{"compound": "HfSc₂Pt₂Ag₃", "space_group": "Amm2", "system": "at 5 GPa", "method": "DFT-r2SCAN", "volume [Å³ per atom]": 18}
{"compound": "Ta₃Ir₄Ti", "space_group": "P4/mmm", "method": "SOGGA", "volume [Å³ per atom]": 15}
{"compound": "Li₂CaAg₂As₂", "space_group": "R3̄m", "system": "+0.75% uniaxial strain along [0001]", "method": "DFT-PBEsol", "volume [Å³ per atom]": 18}
{"compound": "TiWCo₅IrAl₄", "space_group": "Pmmm", "method": "DFT-PBEsol", "volume [Å³ per atom]": 12}
{"compound": "Rh₂Sn₃Pb", "space_group": "Fmm2", "method": "DFT-r2SCAN", "volume [Å³ per atom]": 20}
{"compound": "C₄H₆N₆Se₃", "space_group": "C2/c", "method": "rVV10", "volume [Å³ per atom]": 12}
{"compound": "ordered Ge₀.₅Sn₀.₅Te", "space_group": "P4/mmm", "method": "DFT-PBEsol", "volume [Å³ per atom]": 28}
{"compound": "AuCl3", "space_group": "P21/c", "system": "+2.25% biaxial strain in the (001) plane", "experiment": "unstrained AuCl3 (P21/c): volume = 26.81 Å³/atom (diffraction)", "method": "r2SCAN+rVV10", "volume [Å³ per atom]": 26}